First-principles data

At the MACE-MPA-0 (machine-learned potential) level, PdSiV in P4/nmm shows a formation energy of -0.2 eV/atom.
When unstrained Mg (P63/mmc) is measured, the resistivity is 4.4 μΩ cm (293 K). According to PBEsol, hcp elemental magnesium (+1.5% equibiaxial strain in (0001), other strain components zero) has a phonon-limited resistivity at 300 K of 4 μΩ cm.
In experiments on unstrained ZnSe (F-43m), the band gap is 2.7 eV (bulk). At the GW (G0W0 from PBE) level, zinc-blende ZnSe (uniaxially strained by +2% along [111]) shows a calculated band gap of 2.3 eV.
According to PET-OMAD-S (machine-learned potential), ordered Cd₀.₅Zn₀.₅Se in P3m1 has a shear modulus (Hill average) of 19.68 GPa, a Young's modulus (Hill average) of 52.79 GPa, an elastic constant C11 of 79.94 GPa, an elastic constant C12 of 43.51 GPa, an elastic constant C13 of 37.82 GPa and an elastic constant C33 of 100.9 GPa.
At the SCC-DFTB (tight binding) level, 3C-metallic silver (+1.5% [001]/[110] shear strain) shows a density of states within about 0.2 eV of the Fermi level of 0.337 states/eV per atom, a mean Fermi velocity of 11.65 10⁵ m/s, an energy relative to the unstrained cell of -0.112 meV/atom and a shear stress of 0.055 GPa.
Experimentally, BPO4 (I-4) has a = 4.34, c = 6.65 Å (tetragonal, ordered low-cristobalite superstructure, 293 K, powder X-ray diffraction with LaB6 standard) and a density of 2.804 g/cm³ (tetragonal, X-ray density, grown by chemical transport). According to PBEsol, cristobalite-type BPO4 in I-4 has a lattice constant a of 4.385 Å, a lattice constant c of 6.674 Å, a density of 2.738 g/cm³ and a mean distance to the nearest neighbour of 1.478 Å.
At the PBE level, AlCuRu₂ in Fm3̄m shows a density of states within about 0.2 eV of the Fermi level of 1.222 states/eV per atom and a mean Fermi velocity of 3.553 10⁵ m/s.
As measured, BP (zincblende, F-43m) at ambient pressure has an electron mass of 0.67 m_e (300 K). At the PBE+D3 level, wurtzite boron monophosphide (pressure: 8 GPa) shows a mean electron effective mass of 0.34 m_e.
According to PBEsol, ordered Sn₀.₅Ge₀.₅O₂ in Cmmm has a volume of 11 Å³/atom.
At the PET-OMat-S (machine-learned potential) level, AgAlPtRu in F4̄3m shows a lowest optical phonon at the zone centre (negative if imaginary) of 126.2 cm⁻¹.
When ZrO2 (P42/nmc) is measured, the volume is 11.13 Å³/atom (diffraction). At the PBE level, ZrO2 in P42/nmc shows a volume of 12 Å³/atom.
According to r2SCAN, hexagonal close-packed rhenium (pressure: 10 GPa) has a density of states within about 0.2 eV of the Fermi level of 0.725 states/eV per atom, a Drude plasma energy (mean over directions) of 7.901 eV, a Drude plasma energy (in the basal plane) of 7.248 eV, a Drude plasma energy (along c) of 9.066 eV, a resistivity times mean free path, ρλ (mean over directions) of 5.893 10⁻¹⁶ Ω m² and a resistivity times mean free path, ρλ (in the basal plane) of 6.982 10⁻¹⁶ Ω m².
At the PBE level, alpha-molybdenum diboride in P6/mmm shows a density of states within about 0.2 eV of the Fermi level of 0.504 states/eV per atom and a mean Fermi velocity of 6.305 10⁵ m/s.
According to PBEsol, InGaN2 in P3m1 (-1.2% biaxial strain in the (0001) plane) has a lattice constant a of 3.311 Å, a lattice constant c of 5.533 Å, a density of 6.721 g/cm³, a mean distance to the nearest neighbour of 1.984 Å, a shortest distance from N to its first shell of neighbours of 1.921 Å and a longest distance from N to its first shell of neighbours of 2.160 Å.
When unstrained AlH3 (R-3c) is measured, the optical gap is 3.72 eV (powder, UV-vis diffuse reflectance absorption edge). At the PBE level, α-aluminum trihydride (biaxial ε_∥ = -0.75%, (0001) plane) shows a calculated band gap of 2.3 eV.
At the r2SCAN level, AsBa₂Cl in R3̄m (lattice parameters set to Ba₂PCl values) (remark: doubtful) shows a hole mass (harmonic mean over directions) of 1.380 m_e.